Calculated properties

OsReFe2O8 in P21/m | r²SCAN | total magnetic moment per atom: 0.58 μ_B/atom
BiInCu4 in F-43m | PBEsol | crystallographic density Dx: 10.19 g/cm^3 | mean nearest-neighbour (NN) spacing: 2.692 Å | lattice parameter a: 7.223 Å | average first-shell bond length around the Cu site: 2.742 Å
Sn2NBr, freestanding sheet | r²SCAN | calculated bandgap: 0.73 eV
SiO2 in C2/c | BKS (force field) (remark: doubtful: it relaxed to a cell whose proportions differ from the given one's by over 8%) | volume per atom: 13.2 Å³ per atom; vs experimental value: volume = 17.22 Å³/atom (diffraction)
MoTaC2 in P4/mmm | PET-OMat-S (machine-learned potential) | bulk modulus B0: 323 GPa
ordered Sc0.5In0.5N in R-3m | LDA | minimum optical phonon frequency ω_min at the Γ point (imaginary modes negative): 135.8 1/cm
ordered PbS0.5Te0.5 in Pmm2 | PBEsol (remark: doubtful) | orientationally averaged effective hole mass (harmonic average): 0.119 mₑ
AlMgNi6C2 in P4/mmm, ε_biax = +3% in the (001) plane | PET-OMAD-S (machine-learned potential) | energy difference ΔE with respect to the unstrained lattice: 21.59 meV/atom | mean in-plane stress σ∥ (positive = tensile): 10.34 GPa
ordered Zr0.25Ti0.75O2 in C222, ε_biax = +0.8% in the (010) plane | PBE | longest O–X distance (X = first-shell neighbor): 2.118 Å | out-of-plane strain ε⊥ for the (010) orientation: -1.115 %
C (carbon), freestanding sheet, uniaxial strain of +1% in the sheet plane, transverse to the shortest primitive vector | r²SCAN (remark: without LO-TO splitting) | maximum zone-center phonon frequency (no LO-TO splitting): 1591 1/cm
ordered InSe0.5S0.5 in R3m | HSE06@PBE | calculated bandgap: 1.04 eV
zinc-blende germanium carbide, (110) plane strained biaxially by -2.25%, remaining dimensions unchanged | LDA | orientationally averaged effective hole mass (harmonic average): 0.368 mₑ | energy difference ΔE with respect to the unstrained lattice: 21.69 meV/atom | mean in-plane stress σ∥ (positive = tensile): -12.95 GPa
RuCo6Ni in Pm | MACE-MPA-0 (machine-learned potential) (remark: without LO-TO splitting) | maximum zone-center phonon frequency (no LO-TO splitting): 235 1/cm
In2ScP2As in P-6m2 | PBE | DOS near EF (about ±0.2 eV): 0.125 states/eV per atom
SiGe in Cm, -1.5% uniaxial strain along [100] | LDA | lattice parameter a: 14.26 Å | lattice parameter b: 3.895 Å | c-axis lattice parameter: 9.329 Å | crystallographic density Dx: 4.031 g/cm^3 | mean nearest-neighbour (NN) spacing: 2.358 Å | shortest bond length from Si to its first coordination sphere: 2.332 Å
C15 Al2Sc | PBEsol | volume per atom: 17.8 Å³ per atom